1. KSn2Cl5 (I4/mcm): GGA-PBE computed VBM–CBM gap 3.0 eV
2. MoCuCsS4 (F-43m): r²SCAN volume 38 Å³ per atom
3. ordered SnSe0.5S1.5 (R-3m): GGA-PBEsol formation energy per atom -0.4 eV per atom
4. MnBaSb2 (I4/mmm), +1.5% uniaxial strain along [110], other dimensions held: GGA-PBE largest local spin magnetic moment μ_spin 3.792 μB, strain energy 1.667 meV per atom, uniaxial stress (+ tensile, − compressive) 1.133 GPa; vs measured: MnBaSb2 (I4/mmm): ordered moment 3.95 μB (for Mn, at 4 K, by neutron diffraction, on a single crystal)
5. ScB3N4 (P3m1): r²SCAN (remark: doubtful: it includes the strain energy of another functional's geometry) formation energy per atom -0.8 eV per atom
6. NiCoW8Si2 (P422): SevenNet-0 (machine-learned potential) volume 14 Å³ per atom
7. ScGe2TaO8 (I-4): GGA-PBE computed smallest direct gap 3.468 eV
8. Ni3PtGe2Si2 (Pm), +1.5% biaxial strain in the (001) plane: SevenNet-0 (machine-learned potential) volume 14 Å³ per atom
9. Al3As2Sb (Imm2), +2% uniaxial strain along [010]: HSE06@PBE computed smallest direct gap 1.610 eV
10. Au4C2N3F3 (P-62m): r2SCAN+D4 (remark: doubtful) N(E) within ~0.4 eV of E_F 0.533 states/eV per atom
11. Cu2BaS2 (I4/mmm): HSE computed VBM–CBM gap 1.3 eV; vs measured: Cu2BaS2 (phase not stated): band gap 2.3 eV
12. ordered Ga0.5Al0.5P (P3m1), -3% uniaxial strain along [11-20]: GGA-PBEsol unit cell dimension a 3.847 Å, c lattice constant 6.362 Å, calculated density 3.298 g/cm^3, nearest-neighbor distance averaged over all atoms 2.339 Å, distance from gallium to the closest atom in its first coordination shell 2.339 Å, longest Ga bond length in the first coordination shell 2.360 Å